With GW (G₀W₀@PBE), we obtain for Sn$_{2}$PtS$_{4}$Se$_{2}$ (space group P3m1, #156) (under 1 GPa pressure) a computed E$_{g}$^dir of 1.700 eV. As measured, BP (F-43m) has a smallest direct gap of 4.25 eV (film, photo- and electroreflectance). With HSE, we obtain for zinc-blende BP (space group F-43m) a computed E$_{g}$^dir of 4.371 eV. Calculations on Mg$_{5}$HgSTe$_{5}$ (space group Cm, #8) with PBE0@PBE yield a computed E$_{g}$^dir of 2.965 eV. Calculations on Hf$_{3}$TiO$_{8}$ (space group P-4m2, #115) with GW (G₀W₀@PBE) yield a computed E$_{g}$^dir of 4.021 eV. Calculations on Cd$_{4}$Mg$_{3}$ZnTe$_{8}$ (space group I-4m2, #119) with HSE06@PBE yield a computed E$_{g}$^dir of 2.022 eV. Calculations on Pb$_{2}$LaTaO$_{6}$ (space group Pmm2, #25) with rev-vdW-DF2 yield a computed E$_{g}$^dir of 2.013 eV. Calculations on Zr$_{2}$N$_{2}$O (space group I4/mmm, #139) (under 4.5 GPa pressure) with HSE06@PBE yield a computed E$_{g}$^dir of 3.343 eV. With PBE0@PBE, we obtain for trigonal dilithium hexafluorozirconate ((0001) plane strained biaxially by -0.5%) a computed E$_{g}$^dir of 10.45 eV. When TiO2 (P42/mnm) is measured, the smallest direct gap is 3.2 eV (rutile). With GGA-PBE, we obtain for rutile titanium(IV) oxide (space group P4$_{2}$/mnm, #136) a computed E$_{g}$^dir of 1.769 eV. With rev-vdW-DF2, we obtain for SnGeO2 (space group P4/nmm) (+3% biaxial strain in the (001) plane) a computed E$_{g}$^dir of 1.829 eV. Calculations on a sheet of SnGeSe2 (+1% uniaxial strain along a shortest lattice vector) with HSE (remark: doubtful: the k-points may have missed a band edge, or a crossing of bands) yield a computed E$_{g}$^dir of 1.673 eV. Measurements on Bi2S3 (Pnma) find a smallest direct gap of 1.7 eV (electrodeposited film). Calculations on Bi2S3 (space group R-3m) with GGA-PBE yield a computed E$_{g}$^dir of 0.535 eV. Calculations on Al4TeSeS2 (space group P3m1, no. 156) (+1.5% equibiaxial strain in (0001), other strain components zero) with r2SCAN+D3(BJ) yield a computed E$_{g}$^dir of 1.844 eV. Calculations on SnSi$_{3}$ (space group R-3m, #166) with HSE yield a computed E$_{g}$^dir of 0.432 eV. With GW (G₀W₀@LDA), we obtain for dilithium oxide (space group Pn-3m, #224) a computed E$_{g}$^dir of 5.282 eV. Calculations on HfZrO4 (space group Pc) (-2.4% uniaxial strain along [001], other dimensions held) with GGA-PBEsol yield a computed E$_{g}$^dir of 4.204 eV. Calculations on Ga$_{4}$Al$_{2}$P$_{3}$As$_{3}$ (space group P3m1, #156) (uniaxial strain ∥ [11-20]: -0.5%) with HSE06@PBE yield a computed E$_{g}$^dir of 1.599 eV. Calculations on Mg$_{2}$ZnO$_{3}$ (space group P-3m1, #164) ((0001) plane strained biaxially by -1.2%) with GW (G₀W₀@PBE) yield a computed E$_{g}$^dir of 5.763 eV. With HSE, we obtain for a sheet of ScBCO (on the lattice of GaBCO) a computed E$_{g}$^dir of 0.782 eV. Experiment gives ZnSe0.5Te0.5 (alloy, F-43m) a band gap of 2.3 eV. Calculations on Zn$_{2}$TeSe (space group P3m1, #156) with PW91 yield a computed E$_{g}$^dir of 0.523 eV. Calculations on LiAgTaNbO$_{6}$ (space group R3, #146) (uniaxial strain ∥ [1-100]: +1%) with HSE06@PBE yield a computed E$_{g}$^dir of 4.065 eV. With LDA, we obtain for WMoSTe$_{3}$ (space group Imm2, #44) ((010) plane strained biaxially by -3%) a computed E$_{g}$^dir of 0.645 eV. With PW91, we obtain for Ga$_{2}$Al$_{5}$BN$_{8}$ (space group P3m1, #156) a computed E$_{g}$^dir of 3.012 eV. With HSE, we obtain for SrY$_{2}$Ta$_{2}$O$_{9}$ (space group I4/mmm, #139) (under 4 GPa pressure) a computed E$_{g}$^dir of 3.763 eV. With r²SCAN, we obtain for PbAl$_{2}$ZrO$_{6}$ (space group R32, #155) a computed E$_{g}$^dir of 3.073 eV. In the lab, unstrained ZnS (sphalerite, F-43m) shows a band gap of 3.6 eV (at Γ). With PBE0@PBE, we obtain for ZnS (space group P63mc) (on the lattice of ZnSe) a computed E$_{g}$^dir of 3.172 eV. With GGA-PBEsol, we obtain for LiYS$_{2}$ (space group R-3m, #166) a computed E$_{g}$^dir of 2.803 eV. With GGA-PBEsol, we obtain for a sheet of HgPSeS2 (on the lattice of HgSbSeS2) a computed E$_{g}$^dir of 1.718 eV. With rVV10, we obtain for In$_{3}$GaSe$_{3}$S (space group P3m1, #156) (under 4 GPa pressure) a computed E$_{g}$^dir of 0.312 eV. Calculations on potassium metaantimonate (space group Pnma, #62) ((100) plane strained biaxially by +2.4%) with PBE+D3 (remark: doubtful: the gap is so narrow that the bands may be crossed or inverted) yield a computed E$_{g}$^dir of 0.101 eV. With GGA-PBE, we obtain for CaPbSn2O6 (space group P4/mmm) (at 15 GPa) a computed E$_{g}$^dir of 3.299 eV. With mBJ, we obtain for In3AlGa2N6 (space group P31m) (+3% uniaxial strain along [0001], other dimensions held) a computed E$_{g}$^dir of 1.371 eV.